{"compound": "LiY2CuTe4", "space_group": "R3m", "method": "HSE06", "theoretical smallest direct band-gap energy E_g,dir [eV]": 2.08}
{"compound": "MgNiGeO4", "space_group": "Imma", "method": "r2SCAN+U", "theoretical smallest direct band-gap energy E_g,dir [eV]": 4.07}
{"compound": "BaSnWO6", "space_group": "P6_322", "method": "HSE06", "theoretical smallest direct band-gap energy E_g,dir [eV]": 3.99}
{"compound": "CsMnHfAsS2", "space_group": "Cmcm", "method": "HSE06", "theoretical smallest direct band-gap energy E_g,dir [eV]": 0.92}
{"compound": "KInSn2S6", "space_group": "C2/m", "method": "HSE06", "theoretical smallest direct band-gap energy E_g,dir [eV]": 2.58}
{"compound": "cobalt(II) chromate", "space_group": "I-4", "method": "r2SCAN+U", "theoretical smallest direct band-gap energy E_g,dir [eV]": 1.98}
{"compound": "rubidium tetrafluorobromate(III)", "space_group": "I4/mcm", "method": "PBE0", "theoretical smallest direct band-gap energy E_g,dir [eV]": 6.17, "crystal density [g cm⁻³]": 3.28, "formation energy with respect to competing phases [meV/atom]": -75}
{"compound": "Ba2LaSc2NbO9", "space_group": "P-3m1", "method": "HSE06", "theoretical smallest direct band-gap energy E_g,dir [eV]": 4.52}
{"compound": "NiAs2O6", "space_group": "P-31m", "method": "r2SCAN+U", "theoretical smallest direct band-gap energy E_g,dir [eV]": 3.76}
{"compound": "Gd2MoO6", "space_group": "Ccce", "method": "PBE", "theoretical smallest direct band-gap energy E_g,dir [eV]": 2.65, "observed": "Gd2MoO6 (C2/c): band gap 3.28 eV (powder, absorption edge from reflection spectrum)"}
{"compound": "SrIBr", "space_group": "P-62m", "method": "HSE06", "theoretical smallest direct band-gap energy E_g,dir [eV]": 4.60, "observed": "SrIBr (Pnma): optical gap 5.7 eV (78 K)"}
{"compound": "AlPO4", "space_group": "C222", "method": "HSE06", "theoretical smallest direct band-gap energy E_g,dir [eV]": 7.38, "crystal density [g cm⁻³]": 1.49, "observed": "AlPO4 (berlinite, P3121): density 2.64 g/cm³"}
{"compound": "Ni2(PO4)F", "space_group": "P-1", "method": "r2SCAN+U", "theoretical smallest direct band-gap energy E_g,dir [eV]": 3.14}
{"compound": "KBeVO4", "space_group": "I-4", "method": "HSE06", "theoretical smallest direct band-gap energy E_g,dir [eV]": 5.14}
{"compound": "K3TiS4", "space_group": "Pmm2", "method": "HSE06", "theoretical smallest direct band-gap energy E_g,dir [eV]": 1.77}
{"compound": "Na2TiO3", "space_group": "Cmcm", "method": "r2SCAN", "theoretical smallest direct band-gap energy E_g,dir [eV]": 3.67}
{"compound": "Li4CaO3", "space_group": "R-3m", "method": "r2SCAN", "theoretical smallest direct band-gap energy E_g,dir [eV]": 5.64}
{"compound": "Rb2LiAlF6", "space_group": "P4/mmm", "method": "r2SCAN0", "theoretical smallest direct band-gap energy E_g,dir [eV]": 10.62, "crystal density [g cm⁻³]": 3.93, "formation energy with respect to competing phases [meV/atom]": 54}
{"compound": "LiPb2O2Br", "space_group": "Pmmn", "method": "r2SCAN", "theoretical smallest direct band-gap energy E_g,dir [eV]": 2.49}
{"compound": "Ca7Si2Sb2", "space_group": "R-3m", "method": "HSE06", "theoretical smallest direct band-gap energy E_g,dir [eV]": 1.36}
{"compound": "Cs2AgCl4", "space_group": "P4/mmm", "method": "HSE06", "theoretical smallest direct band-gap energy E_g,dir [eV]": 1.73}
{"compound": "Ba3CdS4", "space_group": "I-43m", "method": "HSEsol", "theoretical smallest direct band-gap energy E_g,dir [eV]": 3.10, "crystal density [g cm⁻³]": 5.18, "formation energy with respect to competing phases [meV/atom]": 129}
{"compound": "RaCoCrO4", "space_group": "Cc", "method": "r2SCAN", "theoretical smallest direct band-gap energy E_g,dir [eV]": 0.63}
{"compound": "KAl(CO3)2", "space_group": "R-3", "method": "HSE06", "theoretical smallest direct band-gap energy E_g,dir [eV]": 7.14}